Computed values

1. GeSi (C2), V_Ge× (site 3 of 3), 30-atom simulation cell: DFT-r2SCAN mean radial shift ⟨Δr⟩ of the defect's first neighbours (negative if inward) -0.264 angstrom, largest displacement of a host atom 0.383 angstrom
2. 1T-cobalt diselenide: DFT (LDA) calculated band gap 0.00 eV [experimental value: CoSe2 (Pa-3): band gap = 0 eV (a metal, no gap)]